Simulation summary

tetragonal TiVFe2 in P4/mmm, +1% isotropic strain within the (001) plane
functional: PBEsol
net magnetization: 0.17 Bohr magnetons per atom

manganese(II) chloride (MnCl2), freestanding sheet, same cell size and shape as CoCl2
functional: HSE06
net magnetization: 1.67 Bohr magnetons per atom

tetragonal La3Mn3Al2C2 in P-4m2
functional: LDA
net magnetization: 0.64 Bohr magnetons per atom

monoclinic HfVSe4 in C2/m
functional: optB86b-vdW
net magnetization: 0.19 Bohr magnetons per atom

orthorhombic TaNbCrN3 in Imm2
functional: LDA
net magnetization: 0.38 Bohr magnetons per atom

orthorhombic KNaNiF4 in Fmm2, -1% isotropic strain within the (110) plane
functional: PBE
net magnetization: 0.00 Bohr magnetons per atom

tetragonal MgMnGe in P4/nmm, uniaxially strained by -1.5% along [001]
functional: PBE
net magnetization: 0.68 Bohr magnetons per atom

perovskite rubidium manganese fluoride, (001)-plane biaxial strain: -4.5%, cell clamped out of plane
functional: BLYP+U
net magnetization: 0.00 Bohr magnetons per atom

triclinic FeGe2Te2Se in P1
functional: PBEsol
remark: not the ground state
net magnetization: 0.56 Bohr magnetons per atom

rhombohedral Bi2FeAlO6 in R3, uniaxially strained by -1.5% along [0001]
functional: PBEsol
remark: not the ground state
net magnetization: 0.50 Bohr magnetons per atom

tetragonal Cr2OsO6 in P42/mnm
functional: PBE+U
net magnetization: 0.00 Bohr magnetons per atom

Co2MnTi in Fm-3m, on the lattice of Co2MnGa
functional: PBE
net magnetization: 1.21 Bohr magnetons per atom

VSnSe4, freestanding sheet
functional: PBE+rVV10L
net magnetization: 0.16 Bohr magnetons per atom

spinel CoNi2O4 in Fd-3m
functional: r2SCAN
net magnetization: 0.00 Bohr magnetons per atom

H2NiO2 in P-3m1
functional: vdW-DF-C09
net magnetization: 0.40 Bohr magnetons per atom

VNbS4, freestanding sheet, uniaxial strain εxx = +1%, x ∥ shortest lattice vector
functional: PBE
net magnetization: 0.29 Bohr magnetons per atom

orthorhombic BaCoSO in Cmcm, collinear AFM, moments changing sign from one (001) plane to the next
functional: PBE
net magnetization: 0.00 Bohr magnetons per atom

CuVSSe in Pmm2, +0.5% biaxial strain in the (001) plane
functional: LDA
net magnetization: 0.50 Bohr magnetons per atom

CsCl-type VFe
functional: PBEsol
net magnetization: 0.37 Bohr magnetons per atom
expt.: saturation moment per atom 0.41 μB (saturation magnetisation)

orthorhombic In2NiF5 in Cmcm
functional: PBE+U
net magnetization: 0.00 Bohr magnetons per atom

LiCrVO5 in Pmn21
functional: PBE+U
net magnetization: 0.25 Bohr magnetons per atom

tetragonal WCrO4 in P-421m, +1.5% isotropic strain within the (110) plane
functional: r2SCAN
net magnetization: 0.00 Bohr magnetons per atom

trigonal Pt2NiCu3 in P-3m1, +2% isotropic strain within the (0001) plane
functional: PBEsol
net magnetization: 0.16 Bohr magnetons per atom

VS2, sheet, on the lattice of MoS2
functional: PBE
net magnetization: 0.32 Bohr magnetons per atom